First-principles data

Si2SnGe in P-4m2 by PW91 -> highest zone-centre vibration of the computed cell 367.8 cm⁻¹
ZnIn$_{2}$Te$_{4}$ in C2, no. 5 by PET-MAD-S 1.6 (machine-learned potential) -> volume 34.2 Å³ per atom
ordered Al$_{0.75}$Ga$_{0.25}$As in P$\bar{4}$3m, no. 215 by PBEsol -> density 4.087 g/cm³, mean distance to the nearest neighbour 2.458 Å, lattice constant a 5.677 Å, mean distance from Ga to its 4 nearest neighbours 2.459 Å, mean distance from Al to its 4 nearest neighbours 2.458 Å
ordered K$_{0.5}$Na$_{0.5}$F in R$\bar{3}$m, no. 166, (11$\bar{2}$0)-oriented surface, 8.7 Å film by PBEsol -> electron affinity 0.99 eV
YAlInN3 in P3m1, (11-20) surface, 8.1 Å film by PBEsol -> electron affinity 3.11 eV
In4Se3S in C2/m, sheet, 1 layer by PBE+D3(BJ) -> formation energy -0.44 eV per atom
ZrWC2, (11-20) film, about 9 Å thick (on the ordered crystal's own axes), with Nb for the outermost W by PBEsol -> density of states within about 0.2 eV of the Fermi level 0.513 states/eV per atom
cristobalite SiO$_{2}$ in P4$_{1}$2$_{1}$2, no. 92, (001)-oriented surface, 8.8 Å film by PBE+D3(BJ) -> calculated band gap 3.59 eV [lab value: bulk SiO2 (phase not stated): band gap = 9.0 eV (300 K)]
RhCo in R$\bar{3}$m, no. 166, (10$\bar{1}$0)-oriented surface, 3.8 Å film by r2SCAN -> density of states within about 0.2 eV of the Fermi level 1.033 states/eV per atom, spin polarisation near the Fermi level -62.56 %, largest spin moment on one atom 2.299 μB
CrB-type CaSi by RPBE -> density of states within about 0.2 eV of the Fermi level 0.444 states/eV per atom, mean Fermi velocity 3.756 10⁵ m/s
wurtzite BeO, Li$_{Be}$ center, under +2.4% of biaxial strain in the (0001) plane, 6.25% Li by PBE (remark: doubtful: the moment doesn't fit the electron count, so bands are partly filled on this k-mesh) -> net spin moment of the cell 0.864 μB, largest spin moment on one atom 0.180 μB
ordered Ta$_{0.75}$Nb$_{0.25}$N in Cmm2, no. 35 by rev-vdW-DF2 -> formation energy -1.46 eV per atom
pyrite-type OsS2 in Pa-3, (001) surface, 11.3 Å film by PW91 -> calculated smallest direct gap 0.377 eV
AlSe in C2/m, no. 12 by GLLB-SC -> calculated smallest direct gap 3.359 eV
ordered Ta$_{0.5}$Nb$_{0.5}$C in R$\bar{3}$m, no. 166, W$_{Nb}$ center, 1 in 7 by PET-MAD-S 1.6 (machine-learned potential) -> substitution energy 1.79 eV
AlTlS$_{2}$ in P6$_{3}$/mmc, no. 194, In$_{Al}$ center, 1 in 8 by r2SCAN -> calculated widest gap near the Fermi level 0.443 eV, calculated gap between filled and empty levels 0.443 eV
SnSi3 in R3m, (11-20) surface, 12.2 Å film, hydrogen-capped by PBE -> calculated smallest direct gap 0.911 eV
HfZrSi2, (100) film, about 11 Å thick (on the ordered crystal's own axes), with Ti for the outermost Zr by PBE -> mean distance to the nearest neighbour 2.598 Å, height between the outermost atoms 9.011 Å, distance from a replaced site to the nearest atom of the rest of the film 2.540 Å
tetragonal LaC$_{2}$ in I4/mmm, no. 139 by PET-OMat-S (machine-learned potential) -> formation energy -0.25 eV per atom [lab value: formation enthalpy = -17 kcal/mol (298 K)]
Sn$_{2}$Ge$_{2}$SeTe$_{3}$ in Cm, no. 8, (010)-oriented surface, 4.3 Å film by PBE -> electron affinity 3.90 eV
Ca$_{2}$Pd$_{3}$AuSi$_{4}$ in C222, no. 21 by PBEsol -> formation energy -0.77 eV per atom
cubic Co$_{3}$O$_{4}$ by PBEsol -> largest spin moment on one atom 2.006 μB [lab value: ordered moment = 3.02 μB (normal spinel, for Co)]
InHClF in Pmmm, no. 47 by PET-MAD-S 1.6 (machine-learned potential) -> volume 19.8 Å³ per atom
CuAu-type NaBi, (101)-oriented surface, 11.3 Å film by r2SCAN+rVV10 (remark: doubtful) -> density of states within about 0.2 eV of the Fermi level 0.502 states/eV per atom
PdIn$_{2}$ in I4/mmm, no. 139, (010)-oriented surface, 3.7 Å film by optB88-vdW -> density of states within about 0.2 eV of the Fermi level 0.590 states/eV per atom
CsCl-type NiAl, (110)-oriented surface, 4.1 Å film by PET-MAD-S 1.6 (machine-learned potential) -> surface energy 1.81 J/m²
MoSSe in P$\bar{3}$m1, no. 164 by HSE06@PBE -> calculated band gap 1.04 eV [lab value: MoSSe (P3m1): optical gap = 1.78 eV (film, 1 layer, 0 K, photoluminescence of the neutral exciton)]
CuGaSSe in Cc, no. 9, neutral V$_{Se}$ center, under +0.75% of biaxial strain in the (001) plane ({001} on the underlying tetragonal axes), 32-atom cell, from the pure elements by SevenNet-l3i5 (machine-learned potential) -> formation energy 2.26 eV
TiMo$_{3}$N$_{4}$ in P$\bar{6}$m2, no. 187 by PBEsol -> formation energy -0.89 eV per atom
Ge$_{3}$C$_{5}$ in P$\bar{4}$3m, no. 215, B$_{Ge}$ center, 1 in 24 by r2SCAN -> calculated widest gap near the Fermi level 1.387 eV, calculated gap between filled and empty levels 0.000 eV
AlPS$_{3}$, two-dimensional (2D) nanosheet by RPBE (remark: doubtful) -> density of states within about 0.4 eV of the Fermi level 0.431 states/eV per atom
B2 FeRh in Pm-3m, (110) surface, 8.5 Å film by MACE-MPA-0 (machine-learned potential) -> surface energy 1.85 J/m²